Computed values

Q: What does DFT-LDA give for CeCu2Ge2 (I4/mmm) (remark: doubtful)?
A: The DOS near E_F (about ±0.2 eV) is 1.109 states/eV per atom and the spin polarization near E_F is 63.13 %.

Q: What does RPBE give for B2 AuZn (Pm-3m)?
A: The DOS near E_F (about ±0.2 eV) is 0.246 states/eV per atom, the Voigt–Reuss–Hill shear modulus is 17.67 GPa, the E_Hill is 50.13 GPa, the single-crystal elastic constant C11 is 107.7 GPa, the single-crystal elastic constant C12 is 99.25 GPa and the single-crystal elastic constant C44 is 40.81 GPa.
In experiments on it, the C11 is 141.8 GPa (single crystal, ultrasonic pulse echo), the C12 is 126.3 GPa (single crystal, ultrasonic pulse echo) and the C44 is 66.6 GPa (single crystal, 0 K, resonant ultrasound spectroscopy).

Q: What does DFT (PBEsol) give for SmMn2Si2 (I4/mmm) (-1% biaxial strain in the (001) plane)?
A: The DOS near E_F (about ±0.2 eV) is 2.019 states/eV per atom, the spin polarization near E_F is 64.41 %, the maximum spin magnetic moment on a single atom is 5.353 Bohr magnetons, the strain energy is 1.517 meV/atom and the half-trace of the in-plane stress tensor (compression negative) is -1.644 GPa.

Task: estimate the r²SCAN+D3(BJ) result for TaSnSe4 (P2/m) (on the lattice of TaPtSe4).
Answer: DOS near E_F (about ±0.2 eV) 0.382 states/eV per atom

Q: What does DFT (PBE) give for CoIr2Si6 (P-3m1) (on the lattice of CoNi2Si6)?
A: The DOS near E_F (about ±0.2 eV) is 0.279 states/eV per atom.

Task: estimate the DFT (PBEsol) result for CsLiAg2Cl6 (I-4m2) (at 1.5 GPa).
Answer: DOS near E_F (about ±0.2 eV) 0.218 states/eV per atom

Task: estimate the DFT (PBE) result for CdSnO2 (P4/mmm).
Answer: DOS near E_F (about ±0.2 eV) 0.127 states/eV per atom

Q: What does DFT (PBE) give for a sheet of Nb2CO2 (+2% biaxial strain in its plane)?
A: The DOS near E_F (about ±0.2 eV) is 0.205 states/eV per atom, the strain energy is 15.19 meV/atom and the mean in-plane stress (σ_xx + σ_yy)/2 (negative in compression) is 6.900 N/m.

Q: What does DFT-LDA give for MnPtNi2 (Pmmm) (+1% uniaxial strain along [001])?
A: The DOS near E_F (about ±0.2 eV) is 1.439 states/eV per atom, the avg. Fermi velocity v_F is 2.068 10⁵ m/s, the spin polarization near E_F is -5.21 % and the maximum spin magnetic moment on a single atom is 3.307 Bohr magnetons.

Q: What does MS2 give for HfNbAs4 (Cm)?
A: The DOS near E_F (about ±0.2 eV) is 0.325 states/eV per atom.

Task: estimate the DFT (PBEsol) result for TiTa2Si6 (C222) (+1.6% uniaxial strain along [100], other dimensions held).
Answer: DOS near E_F (about ±0.2 eV) 0.237 states/eV per atom, strain energy 4.113 meV/atom and uniaxial stress (tension positive) 5.879 GPa

Task: estimate the rev-vdW-DF2 result for PbSnSbF (Amm2).
Answer: DOS near E_F (about ±0.2 eV) 0.415 states/eV per atom and avg. Fermi velocity v_F 6.198 10⁵ m/s